Calculations on K2MnCl4Br2 [I4/mmm] with r²SCAN (remark: doubtful) yield an orientationally averaged effective hole mass (harmonic average) of 1.255 m_0.
With HSE06, we obtain for rhombohedral KScSeTe [R3m, rhombohedral] a formation energy of -1.6 eV per atom.
With HSE06, we obtain for orthorhombic Hf₂Ti₂Al₃ [Cmmm, orthorhombic] a calculated band gap Eg of 0.0 eV.
Calculations on a neutral nickel vacancy (V_{Ni}) in tetragonal Ni₂AuIn [P4/mmm, tetragonal] (supercell size: 32 atoms) with r2SCAN+rVV10 (remark: doubtful: the average over energy may be far from the value at the Fermi level itself, and can even change the other way) yield a density of states N(E) averaged over approximately EF ± 0.4 eV of 0.537 states/eV per atom.
With MS-B86bl, we obtain for hexagonal Sc₂Zn₃Al [P6₃/mmc, hexagonal] a density of states N(E) averaged over approximately EF ± 0.4 eV of 0.726 states/eV per atom.
Calculations on a (101̄0) slab of trigonal Nb₃W₂Mo₄ [P3̄m1, trigonal] (15.5 Å slab) with HSE06 yield an electron work function of 3.9 eV.
With LAK, we obtain for monoclinic Ge₂SeO₃ [P2₁, monoclinic] (remark: doubtful: it includes the strain energy of another functional's geometry) a formation energy of -1.3 eV per atom.
With PET-OMAD-S (machine-learned potential), we obtain for a neutral Ga vacancy in Sc2AgGa2 [P4/mbm] (30-atom cell, from the pure elements) an E_f of 1.9 eV.
Calculations on rhombohedral ordered Mg₀.₅Cd₀.₂₅Zn₀.₂₅Te [R3m, rhombohedral] with HSE06 yield a volume of 33 Å^3/atom.
Calculations on a (001) slab of orthorhombic Nb₆Mo₅Ru [Immm, orthorhombic] (13.5 Å slab) with r²SCAN yield a mean NN distance of 2.727 Å, a slab thickness d between the centres of the outermost atoms of 11.20 Å and a shortest interatomic distance of 2.696 Å.
Calculations on Fr2MgSe2 [Ibam] with PBEsol yield a formation energy of -1.2 eV per atom.
With PET-OMAD-S (machine-learned potential), we obtain for a (100) slab of monoclinic Mg₂Ir₃Zn₆ [C2/m, monoclinic] (8.6 Å slab) a surface energy per unit area of 1.6 J/m2.
With HSE06+D3(BJ), we obtain for a sheet of monoclinic Bi₂Sb₄SeTe₈ [C2/m, monoclinic] (N = 2 layers) a calculated band gap Eg of 0.8 eV.
With rev-vdW-DF2, we obtain for tetragonal CoNiCu [P4/nmm, tetragonal] a calculated band gap Eg of 0.0 eV.
With PET-OMat-S (machine-learned potential), we obtain for monoclinic ZnTa₂O₆ [C2, monoclinic] a Voigt–Reuss–Hill shear modulus of 50.53 GPa, a Young's modulus (Voigt–Reuss–Hill average) of 129.6 GPa, a maximum phonon frequency at Γ (simulation cell) of 858.7 cm⁻¹, a Poisson's ratio (Voigt–Reuss–Hill average) of 0.282, an isotropic aggregate VP of 4.721 km s⁻¹ and a polycrystalline transverse sound velocity of 2.601 km s⁻¹.
Calculations on cubic Sc₃ZnO [Pm3̄m, cubic] with SevenNet-l3i5 (machine-learned potential) yield a bulk modulus of 86 GPa.
With GAM, we obtain for rhombohedral Ni₃CdO₇ [R3̄, rhombohedral] (remark: doubtful) an orientationally averaged effective hole mass (harmonic average) of 8.595 m_0.
With r2SCAN+SOC, we obtain for the (100) surface of Pt4In [I4/m] (12.5 Å film) an electron work function of 5.0 eV.
Calculations on TaCoAl5 [P4/mmm] with HSE12s yield a density of states N(E) averaged over approximately EF ± 0.4 eV of 0.374 states/eV per atom.
With PET-MAD-S 1.6 (machine-learned potential), we obtain for Y2Pd2Cu3 [C2/m] a bulk modulus of 94 GPa.
With HSE06, we obtain for tetragonal PtCoCu₂ [I4̄m2, tetragonal] (remark: doubtful) a volume of 13 Å^3/atom.
With PBEsol, we obtain for a (110) slab of tetragonal Mg₄AgGa₅ [P4/mmm, tetragonal] (8.5 Å slab) a calculated band gap Eg of 0.0 eV.
Calculations on a neutral barium vacancy (V_{Ba}) (site 1 of 2) in rhombohedral Ba₂RhNi [R3m, rhombohedral] (supercell size: 28 atoms) with r²SCAN yield an average outward displacement of the defect's nearest neighbors of 0.015 Å and a maximum change in position of a host atom of 0.110 Å.
With HISS+SOC, we obtain for a (112̄0) slab of trigonal BaCu₂Se₂ [P3̄m1, trigonal] (6.3 Å slab) a calculated band gap Eg of 2.3 eV. In the lab, bulk BaCu2Se2 (Pnma) shows a band gap of 1.63 eV (diffuse reflectance).
Calculations on a substitutional arsenic impurity at the antimony site (As_{Sb}) (site 3 of 7) in triclinic In₂Ga₂Al₃Sb₇ [P1, triclinic] (1-in-14 replacement) with HSE06 yield a calculated max. energy gap near EF of 1.010 eV and a calculated E_LUMO − E_HOMO of 1.010 eV.
Calculations on orthorhombic CoNi₃Al₃ [Imm2, orthorhombic] with PBEsol yield an isotropic aggregate VP of 6.286 km s⁻¹, a polycrystalline transverse sound velocity of 3.152 km s⁻¹ and an elastic Debye temperature θD of 462.6 K.
Calculations on a substitutional tungsten impurity at the iron site (W_{Fe}) in D019 Fe₃Sn (1-in-18 replacement) with GAM yield a density of states N(E) averaged over approximately EF ± 0.4 eV of 0.750 states/eV per atom, a spin polarization ratio near the Fermi energy of -49.52 %, a total spin magnetic moment of the cell of 45.16 μB and a largest atomic spin magnetic moment of 2.787 μB.
Calculations on tetragonal MgYPd₂ [P4/mmm, tetragonal] with PET-OMat-S (machine-learned potential) yield a bulk modulus of 85 GPa.
Calculations on a (010) slab of orthorhombic Ca₂PtAu [Amm2, orthorhombic] (3.9 Å slab) with HSE12s (remark: doubtful) yield a density of states N(E) averaged over approximately EF ± 0.2 eV of 0.477 states/eV per atom.
With r²SCAN, we obtain for monoclinic WIrRh [P2₁/m, monoclinic] a volume of 14 Å^3/atom.
Calculations on a (112̄0) slab of trigonal ScBN₂ [P3m1, trigonal] (9.1 Å slab) with vdW-DF-cx (remark: doubtful: it includes the strain energy of another functional's geometry) yield a surface energy per unit area of -1.3 J/m2.
With r²SCAN, we obtain for tetragonal ErPd₂Si₂ [I4/mmm, tetragonal] a density of states N(E) averaged over approximately EF ± 0.2 eV of 0.769 states/eV per atom, a spin polarization ratio near the Fermi energy of -38.44 % and a largest atomic spin magnetic moment of 2.879 μB. In experiments on ErPd2Si2 (I4/mmm), the ordered moment is 8.8 μB (for Er).